Calculated properties

Formula & Symmetry & System & Theory & Remark & Result & experimental value \\
\hline
Ba2Fe3PdGe4 & P42/mcm & - & DFT (r2SCAN) & - & rigidity modulus 32 GPa; Young's modulus of elasticity 79 GPa & - \\
TaNb₂C₃ & P6₃/mmc & - & DFT (r2SCAN) & - & rigidity modulus 216 GPa; Young's modulus of elasticity 530 GPa & - \\
CsAg₂F₅ & C2/c & - & hybrid DFT (HSE06) & - & computed band-gap energy 2.37 eV & - \\
CsFeO₂ & C2 & - & r2SCAN+U & - & maximum local moment m_max 3.74 Bohr magnetons; saturation magnetisation μ_0M_s 0.00 T; energy of the lowest non-ferromagnetic order relative to the ferromagnetic state -205.6 meV per magnetic atom & CsFeO2 (Pbca): ordered moment = 3.9 μB (for Fe, neutron powder diffraction) \\
YMn3O5 & P63/mmc & - & hybrid DFT (HSE06) & - & computed minimum direct band gap 1.81 eV & - \\
NiAgZnBi₂ & P1 & - & r2SCAN+rVV10 & - & calculated density 9.72 g/cm3; decomposition energy (negative if stable) 81 meV per atom; energy of cohesion 2.99 eV atom⁻¹; density of states at the Fermi level 0.36 per eV per atom & - \\
GaSn3As5 & C222 & - & r2SCAN+rVV10 & - & magnetic moment 0.00 μB/atom & - \\
P₃N₅ & Cmc2₁ & no spin & r2SCAN+rVV10 & - & ΔH_f -0.30 eV atom⁻¹ & P3N5 (phase not stated): formation enthalpy = -70.4 kcal/mol, or -0.382 eV/atom (from red P) \\
YHf₃N₃ & P6/mmm & - & DFT (r2SCAN) & - & magnetic moment 0.06 μB/atom & - \\
ordered In₀.₅Al₀.₅As & Pna2₁ & - & DFT (r2SCAN) & - & ΔH_f -0.50 eV atom⁻¹ & - \\
Y₂VTe₅ & C2/m & - & r2SCAN+rVV10 & the magnetic order is undecided & magnetic moment 0.00 μB/atom & - \\
Na₄WSe₄S & P-1 & - & DFT (r2SCAN) & - & ΔH_f -0.96 eV atom⁻¹ & - \\
CaY₂CrFe₂C₆ & Amm2 & - & DFT (r2SCAN) & - & magnetic moment 0.45 μB/atom & - \\
AgGeSb₂ & Pm & - & r2SCAN+rVV10 & - & V/N 25.6 Å³/atom & - \\
CF₄ & I-43m & - & optB86b-vdW & - & calculated density 2.03 g/cm3; decomposition energy (negative if stable) 10 meV per atom & - \\
Au₂RuO₅ & P2₁/c & - & DFT (r2SCAN) & - & calculated density 9.97 g/cm3; decomposition energy (negative if stable) 89 meV per atom; energy of cohesion 3.87 eV atom⁻¹; density of states at the Fermi level 0.39 per eV per atom & - \\
Cu₂CoSe₃ & P321 & - & r2SCAN+rVV10 & - & calculated density 6.72 g/cm3; decomposition energy (negative if stable) 57 meV per atom; energy of cohesion 3.80 eV atom⁻¹; density of states at the Fermi level 0.42 per eV per atom & - \\
Bi₃InTe₆ & P3m1 & - & r2SCAN+rVV10 & - & ΔH_f -0.29 eV atom⁻¹ & - \\
KTl₂ScF₆ & Fm-3m & - & DFT (r2SCAN) & - & calculated density 5.53 g/cm3; decomposition energy (negative if stable) 21 meV per atom; energy of cohesion 4.52 eV atom⁻¹ & - \\
V₇Se₈ & P-3m1 & - & r2SCAN+D4 & - & stabilisation energy of spiral magnetic order with respect to the lowest-energy collinear order 0.0 meV per magnetic atom; magnitude of the spin-spiral wave vector q 0 ° per nm; spin-spiral turn angle between the closest neighbors that turn, measured from collinear alignment 0.00 deg; fraction of the spin-twist energy cost canceled by competing exchange interactions 100 % & - \\
MnRhZnSn & I-4m2 & - & DFT (r2SCAN) & - & V/N 15.7 Å³/atom & - \\
CuAlTe₂ & I-42d & - & r2SCAN+rVV10 & - & V/N 27.0 Å³/atom & - \\
Ca₃RuO₅ & P2₁ & - & DFT (r2SCAN) & - & ΔH_f -2.53 eV atom⁻¹ & - \\
TlFeO(CO3) & P63/m & - & r2SCAN+U & - & ΔH_f -1.41 eV atom⁻¹ & - \\